- Ge7Si2C3 (space group No. 156): OFR2 electronic density of states near the Fermi level (within about 0.4 eV) 0.159 states/eV per atom
- Mg2SnGeO4 (space group Cm): LDA electron band mass 3.68 m0
- PbAt2 (space group R-3m): rVV10 cell volume per atom 45.2 Å³ per atom
- Co3B (tricobalt boride) (space group No. 121): MACE-MPA-0 (machine-learned potential) C44 104.3 GPa, Poisson's ratio from the Hill-averaged bulk and shear moduli 0.320, polycrystalline longitudinal sound velocity 6.729 km s⁻¹, transverse wave speed cT in a polycrystalline solid 3.463 km s⁻¹, elastic Debye temperature θD 548.6 K; vs experiment: Co3B (Pnma): Debye temperature = 345 K (calorimetric, low-temperature specific heat); Co3B (amorphous): Poisson's ratio = 0.34 (293 K)
- MoV2Te6 (space group No. 12): r²SCAN+rVV10 (remark: doubtful) electronic density of states near the Fermi level (within about 0.2 eV) 0.349 states/eV per atom
- Zr2Zn3Al3 (space group Pmmm), +0.75% biaxial strain in the (100) plane: GAM calculated electronic band gap 0.00 eV
- Os3Mo (space group No. 59), +1.5% biaxial strain in the (100) plane: r²SCAN+SOC electronic density of states near the Fermi level (within about 0.2 eV) 0.735 states/eV per atom, ΔE vs. the undeformed cell 14.26 meV per atom, average in-plane stress (tensile positive) 10.21 GPa
- Ru4MnSi3 (space group No. 139): MACE-MPA-0 (machine-learned potential) K0 264 GPa
- Cd6MgZnS6Se2 (space group Fmm2), +1.2% biaxial strain in the (010) plane: r²SCAN cell volume per atom 25.4 Å³ per atom
- Au3Cu2Sb (space group No. 65): HSE12s (remark: without LO-TO splitting) top zone-centre optical mode 142 cm-1
- TiMn2 (space group Fd-3m), spins parallel: LDA (remark: doubtful) cell volume per atom 11.9 Å³ per atom; vs experiment: TiMn2 (P63/mmc): volume = 13.38 Å³/atom (diffraction)
- 2H-CuYO2: r²SCAN (remark: doubtful) hole effective mass mh* harmonically averaged over directions 4.426 m0